Simulation summary

Q: What does r²SCAN+D4 give for Cd$_5$S$_4$Se(11-20) surface (space group R-3m, no. 166) (3.8 Å film)?
A: The ionization energy is 5.54 eV.

Task: estimate the r²SCAN result for intermetallic Ca$_2$PdAu(110) surface (space group Fm-3m, no. 225) (12.5 Å film).
Answer: theoretical VBM–CBM gap 0.00 eV

Task: estimate the vdW-DF2 result for intermetallic Pt$_3$AgCu$_8$(001) surface (space group C2/m, no. 12) (12.8 Å film).
Answer: theoretical VBM–CBM gap 0.00 eV

Q: What does r²SCAN give for Co$_6$Mn$_4$SiGe (space group Amm2, no. 38)?
A: The total magnetic moment per atom is 1.54 μ_B/atom.

Q: What does r²SCAN give for intermetallic CrPdAg$_2$ (space group P4/mmm, no. 123)?
A: The compression modulus is 118 GPa.

Task: estimate the GGA-PBEsol result for a substitutional As impurity at the Si site (AsSi) (site 4 of 4) in CoPd$_3$Si$_4$ (cobalt palladium silicide) (space group Pm, no. 6) (1 in 16).
Answer: near-Fermi-level density of states (DOS, window half-width ≈ 0.4 eV) 0.289 states/eV per atom

Q: What does B3PW91 give for wurtz-stannite CdAg$_2$SiS$_4$?
A: The theoretical max. energy gap near E$_F$ is 2.534 eV and the theoretical occupied-unoccupied gap is 2.534 eV.
In the lab, CdAg2SiS4 (Pmn21) shows a band gap of 2.56 eV (powder, diffuse reflectance).

Task: estimate the DFT-LDA result for a neutral Ga vacancy (VGa) (site 5 of 5) in Al$_2$Ga$_5$P$_5$As$_2$ (space group Cm, no. 8) (28-atom cell).
Answer: theoretical max. energy gap near E$_F$ 1.184 eV and theoretical occupied-unoccupied gap 0.000 eV

Task: estimate the SevenNet-l3i5 (machine-learned potential) result for intermetallic UHg$_2$(10-10) surface (space group P6/mmm, no. 191) (4.4 Å film).
Answer: E$_{surf}$ 0.83 J/m^2

Q: What does r²SCAN+SOC give for a substitutional Zr impurity at the Ta site (ZrTa) (site 1 of 2) in Ta$_2$MoAlN$_2$ (tantalum molybdenum aluminum nitride) (space group P2$_1$/m, no. 11) (1 in 8) (remark: doubtful: it includes the strain energy of another functional's geometry)?
A: The substitutional energy is -1.47 eV.

Q: What does r²SCAN give for Mn$_4$NiAuN$_2$ (manganese nickel gold nitride) (space group P-6m2, no. 187)?
A: The total magnetic moment per atom is 1.62 μ_B/atom.

Task: estimate the r²SCAN result for intermetallic Hf$_2$Pd$_2$Au(001) surface (space group Cmcm, no. 63) (9.7 Å film).
Answer: WF 4.23 eV

Task: estimate the r²SCAN result for intermetallic RuNi$_2$Cu(11-20) surface (space group R3m, no. 160) (3.8 Å film).
Answer: E$_{surf}$ 2.30 J/m^2

Q: What does rMS-RPBEl give for K$_4$AgAu$_3$C$_8$ (potassium silver gold carbide) (space group Fmmm, no. 69) (remark: doubtful: it includes the strain energy of another functional's geometry)?
A: The ΔE$_{mix}$ vs. P42/mmc KAgC$_2$ and P42/mmc KAuC$_2$ is -0.274 meV/atom.

Task: estimate the r²SCAN result for KBaVF$_6$ (potassium barium vanadium fluoride) (space group P3m1, no. 156).
Answer: unit-cell edge length a 5.716 Å and length of lattice vector c 4.538 Å

Q: What does MACE-MPA-0 (machine-learned potential) give for intermetallic Ag$_4$Al$_5$(100) surface (space group P-1, no. 2) (8.1 Å film)?
A: The E$_{surf}$ is 0.83 J/m^2.